With DFT (r2SCAN), we obtain for Ta₄Mo (I4/mmm) a volume of 17.5 Å³/atom. Calculations on ordered Mg₀.₂₅Hg₀.₇₅Te (R3m) with PET-OMAD-S (machine-learned potential) yield a volume of 34.3 Å³/atom. In experiments on Pb2SO4F2 (C2/c), the volume is 14.53 Å³/atom (diffraction). With DFT (r2SCAN), we obtain for Pb₂SO₄F₂ (C2/c) a volume of 14.5 Å³/atom. With HSEsol, we obtain for Ga2AlInP3As (Cm) a volume of 21.7 Å³/atom. Calculations on ordered Mg₀.₅Zn₀.₂₅Hg₀.₂₅SiAs₂ (Pm) with DFT (PBEsol) yield a volume of 23.3 Å³/atom. With hybrid DFT (HSE06), we obtain for LaAuO (P4/nmm) a volume of 20.8 Å³/atom. Calculations on In₅NAs₃Sb (Cm) with PET-OMAD-S (machine-learned potential) yield a volume of 26.2 Å³/atom. With DFT (r2SCAN), we obtain for ordered In₀.₆Al₀.₃Ga₀.₁P₀.₂As₀.₈ (C2) a volume of 25.5 Å³/atom. Calculations on RuAg2O2F4 (C2/m) with r²SCAN+rVV10 yield a volume of 13.5 Å³/atom. With PET-OMAD-S+D3(BJ) (machine-learned potential), we obtain for ordered Ga₀.₅Al₀.₅Se₀.₅S₀.₅ (P3m1) a volume of 21.5 Å³/atom. With hybrid DFT (HSE06), we obtain for Ca₂Pd₂TeSeO₁₂ (C2) a volume of 12.4 Å³/atom. In experiments on BaAgSb (P63/mmc), the volume is 30.99 Å³/atom (diffraction). With DFT (r2SCAN), we obtain for BaAgSb (I4₁md) a volume of 32.1 Å³/atom.